Task: estimate the HSE06 on r²SCAN geometries result for an O atom (bonded to 1 In and 2 Zn at 1.89 to 2.03 Å) in low-density a-InGaZnO4 (ρ = 4.75 g/cm³) (defect-free, quenched sample 8) (remark: such values missed their lab check; a learned potential made the glass).
Answer: NQCC C_Q for ¹⁷O 5.15 MHz

Q: What does HISS give for a regular Si-O bond near the interface of amorphous SiO2 on amorphous InGaZnO4 (model 2) (2.1 Å into the amorphous SiO2 from interface 1, total charge 0, reaction: Si-O + H2O → Si-OH + H-O) (remark: one path at one site in one model; may include a change elsewhere in the stack; not checked against measurements)?
A: The forward barrier height is 1.69 eV, the activation energy for the reverse reaction, Ea,r is 1.08 eV and the reaction energy (negative = exothermic) is 0.61 eV.

Task: estimate the DD-r²SCAN result for Zn on Si's site next to interstitial Fe in diamond cubic Si (Fd-3m) (net spin 4 μB at charge 0 and 3 μB at charge -1).
Answer: acceptor ionization energy (0/−1) 0.71 eV and transition level ε(0/−1) measured down from the CBM 0.44 eV

Q: What does r2SCAN give for a free-standing [001] nanowire (d = 1.28 nm) of tungsten disilicide (I4/mmm, tetragonal) (75 atoms per repeat, as W25Si50, 300 K, current along the wire) (remark: not checked against measurements)?
A: The ballistic conductance is 8.89 G₀, the area-normalized ballistic conductance is 0.533 ×10¹⁵ S/m², the (G_bal/A)/(G_bal/A)_bulk is 3.95 and the relative conductivity σ/σ_bulk (constant-τ approximation, same τ for both) is 2.20.

Q: What does r²SCAN+rVV10 give for a freestanding (011)-oriented monoclinic ZrO2 (P21/c) thin film with a thickness of 8 cation layers (at -1.5% biaxial strain, bare) (remark: not checked against measurements)?
A: The effective coordination number in cation layer 1 from the surface, averaged over both faces is 5.1, the effective coordination number in cation layer 2 from the surface, averaged over both faces is 6.1, the effective coordination number in cation layer 3 from the surface, averaged over both faces is 6.7 and the effective coordination number in cation layer 4 from the surface, averaged over both faces is 6.7.

Task: estimate the r²SCAN with HSE06 band edges result for Ta replacing Ga (Ta(Ga)) in Al7GaN8 (Cm, monoclinic) (an ordered alloy) (remark: such peaks were too low in GaN).
Answer: PL peak position for radiative hole capture by the +1 charge state 2.63 eV

Q: What does r2SCAN give for S bound to the Co vacancy in cobalt aluminide (Pm-3m, cubic) (S next to 8 Al and 6 Co) (remark: run without spin, though r2SCAN would give the crystal moments; rough, from a coarse k-mesh)?
A: The relaxation volume ΔV_rel is 7.0 Å3.

Task: estimate the LDA on PBEsol geometries result for randomly located palladium vacancy defects (V_Pd) in palladium silicide (P-62m, hexagonal) (3.2 per 100 lattice sites, or 5% of the Pd sites).
Answer: density of states at the Fermi level 0.20 states/(eV atom)

Q: What does PBEsol ΔSCF on r²SCAN+rVV10 geometries give for a B atom (in BH2; bonded to 2 H, and to 4 W of the surface) of reacted B2H6 (split into BH3 (on W), BH2 (on W) and H (on W)) on bare (110)-oriented tungsten surface (coverage 0.88 per nm²) (remark: its lab check passed, but had no case like this; other products may be lower)?
A: The EB(B 1s) (EF = 0, calibrated to one experimental line) is 188.59 eV.

Q: What does optB86b-vdW give for a ZrSe2 bilayer with antiparallel layers shifting laterally from AbC AcB to AbC BaC stacking order (under a vertical pressure of 8 GPa, sites lettered from the bottom, anions in capitals) (remark: the same calculation in r2SCAN+rVV10 missed its lab check; sensitive to the choice of valence shells)?
A: The FK-model width of a shear domain boundary is 2.04 nm.

Q: What does r2SCAN give for an O atom (bonded to 1 Ga and 2 Zn; 3.82 Å from the defect) at an O vacancy holding two H (charge +2; as one H on metal and a hydroxyl; the missing O was bonded to 1 In, 1 Ga and 2 Zn; nearest metals Ga at 1.7 Å, Zn at 2.1 Å, Zn at 2.3 Å, In at 2.8 Å and Ga at 3.5 Å) in amorphous multicomponent oxide with In, Ga and Zn cations in a mole ratio of 1:3:2 (remark: not checked against measurements; a learned potential made the glass; without the cell's charged background, about 0.2 eV higher per unit of positive charge; with the core hole its sign may differ)?
A: The O 1s binding energy shift in the initial-state approximation, relative to the O mean in the pristine film is -0.64 eV and the defect-induced initial-state shift in the O 1s binding energy of the same atom is -0.05 eV.

Q: What does r²SCAN ΔSCF give for Zr replacing Ti (Zr(Ti)) in rutile titanium dioxide (charge 0, atom: O with 2 Ti at 1.93 to 1.95 Å and 1 Zr at 2.07 Å, 2.1 Å from the defect) (remark: such values missed their lab check)?
A: The ΔEB(O 1s) relative to the perfect crystal is 0.01 eV, the initial-state contribution to the O 1s core-level shift relative to the perfect crystal is -0.14 eV and the screening contribution to the O 1s binding-energy shift with respect to the pristine crystal is 0.15 eV.

Q: What does transition-state theory on HSE06-D3(BJ)//r²SCAN+rVV10 give for the reaction [C2F3O2]* + Hf(NMe2)4 → NMe2* + [C2F3O2]Hf(NMe2)3 (Hf(NMe2)4 = tetrakis(dimethylamido)hafnium) at a full inhibitor layer of CF3COOH (bound by CF3COOH + OH* → C2O2F3* + H2O; 3.4 per nm²), less one molecule per cell, on amorphous SiO2 with 4.1 OH/nm² (1.45 nm² cell, gas at 10 Pa) (remark: not checked against measurements; a higher saddle may lie on the way; an unconfirmed saddle; one patch of a glass that a learned potential made; the slab has a lower form; with estimated vibrations)?
A: The activation energy of the reaction from the adsorbed state, from the local Arrhenius slope at 250 °C is 0.43 eV, the log10(k/s⁻¹) from the adsorbed state at 250 °C is 5.8, the log10 of the rate constant of the reverse reaction in s⁻¹ at 250 °C is 5.6 and the log10 of the reactive uptake coefficient at 250 °C is -7.9.

Q: What does transition-state theory with Eckart tunneling on PBE0-D3(BJ)//ωB97X-D3(BJ) give for the gas-phase reaction HfCl4 + C6H5OH → Hf(OC6H5)Cl3 + HCl (second reactant: a molecular model of a phenolic hydroxyl; surface modeled: an oxidised carbon mask, or a resist) (remark: not checked against measurements)?
A: The log10 k at 100 °C (high-pressure limit, k in cm³ molecule⁻¹ s⁻¹) is -15.3, the log10 k at 200 °C (high-pressure limit, k in cm³ molecule⁻¹ s⁻¹) is -15.1, the log10 k at 300 °C (high-pressure limit, k in cm³ molecule⁻¹ s⁻¹) is -15.0 and the log10 k at 400 °C (high-pressure limit, k in cm³ molecule⁻¹ s⁻¹) is -14.9.

Task: estimate the rev-vdW-DF2 with HSE06 band edges result for Cl in an interstitial position (Cl(i)) in 2H-tungsten diselenide (P6_3/mmc, hexagonal) (with the pure elements as reservoirs) (remark: a lower state may be missing; not converged with the cell's size; not checked against measurements).
Answer: midgap formation energy 1.79 eV and most stable charge state with the Fermi level at midgap -1 e

Task: estimate the r2SCAN result for CaHgPb (P63/mmc).
Answer: length of lattice vector a 4.995 Å and c 7.864 Å
When CaHgPb (P63/mmc) is measured, a = 4.909 Å.

Q: What does optB88-vdW//rev-vdW-DF2 give for the Ir(CH2CHCH2)2* fragmentation step giving Ir(CH2CHCH2)* + CH2CHCH2* on an Ir(211) slab (remark: the same calculation in rev-vdW-DF2 missed its lab check)?
A: The transition-state energy relative to the adsorbed reactant is 0.31 eV.

Task: estimate the rev-vdW-DF2//r²SCAN+rVV10 result for the reaction O(surface) + Cl2(g) → 2 Cl(surface) + 1/2 O2(g) on bare HfO2(001) (monoclinic, rearranged, 0.9 O replaced per nm², 2 Cl added per O removed) (1.05 nm² cell) (remark: not checked against measurements).
Answer: mean energy of reaction for building up this coverage from zero -2.00 eV

Task: estimate the ωB97M-V//r²SCAN+rVV10 result for the reaction N-AlMeCl* + NH3 → N-AlCl(NH2)* + CH4 (co-reactant's ligand exchange; following N-H* + AlMe2Cl → N-AlMeCl* + CH4; the grafted Al is bonded to one N and two NH2 of the surface) on β-Si3N4(0001) bearing 6.0 NH2 groups and 6.0 NH groups per nm² (1.50 nm² cell) (remark: not checked against measurements).
Answer: adsorption energy before reaction (negative if bound) -0.39 eV, ΔE_rxn from the separated reactants to the separated products -0.94 eV, reaction energy excluding product desorption (separated reactants to adsorbed products) -1.12 eV and ΔE_des of the gaseous product 0.18 eV

Q: What does transition-state theory on optB88-vdW//r²SCAN+rVV10 give for tricarbonyl(2,3-dimethylbutadiene)ruthenium adsorbed on a full inhibitor layer of ethanol (bound by EtOH → C2H5O* + ½ H2; 5.7 per nm²) on Ru (0001), bare (1.57 nm² cell, gas at 10 Pa) (remark: not checked against measurements; with estimated vibrations)?
A: The log10 θeq of the intact molecule at 250 °C, neglecting reactions is -9.6.

Q: What does r²SCAN+rVV10 give for a C atom (bonded to O and 3 C; one of 4 alike) of gaseous tetrakis(tert-butoxo)zirconium (Zr(OtBu)4) (isolated molecule)?
A: The C–O bond length is 1.41 Å and the C-C bond distance is 1.53 Å.

Task: estimate the r²SCAN+rVV10//rev-vdW-DF2 result for the reaction Rh(cod)(Cp)* + O* → Rh(Cp)* + cyclo[CH(O)CH2CH2CHCHCH2CH2CH]* on Rh(111) (cod: 1,5-cyclooctadiene) (remark: the same calculation in rev-vdW-DF2 missed its lab check; the path may rise further; only an estimate, as no saddle converged; the slab's lower magnetic state isn't used).
Answer: reaction barrier referenced to the separately adsorbed reactants 1.15 eV

Task: estimate the r²SCAN+rVV10 result for SiCl2 adsorbed on bare NiSi(010), in the setting Pnma, whose b is the shortest axis (coverage 0.89 per nm², reacted: split into SiCl (on Ni and Si) and Cl (on Si), 1 Si-Cl bond opened) (remark: not checked against measurements; the thin slab distorts; the surface is metastable, as it has a lower form; other products may be lower).
Answer: energy change on reactive adsorption of the gas-phase molecule (negative if exothermic) -3.53 eV

Q: What does ωB97M-V//ωB97X-D3(BJ) give for the gas-phase insertion InCl3 + SiCl2 → In(SiCl3)Cl2?
A: The enthalpy of reaction at 298 K is -155.4 kJ mol⁻¹, the reaction Gibbs free energy (T = 100 °C, p = 1 bar) is -94.4 kJ mol⁻¹, the reaction Gibbs free energy (T = 200 °C, p = 1 bar) is -77.1 kJ mol⁻¹, the reaction Gibbs free energy (T = 300 °C, p = 1 bar) is -59.8 kJ mol⁻¹ and the reaction Gibbs free energy (T = 400 °C, p = 1 bar) is -42.5 kJ mol⁻¹.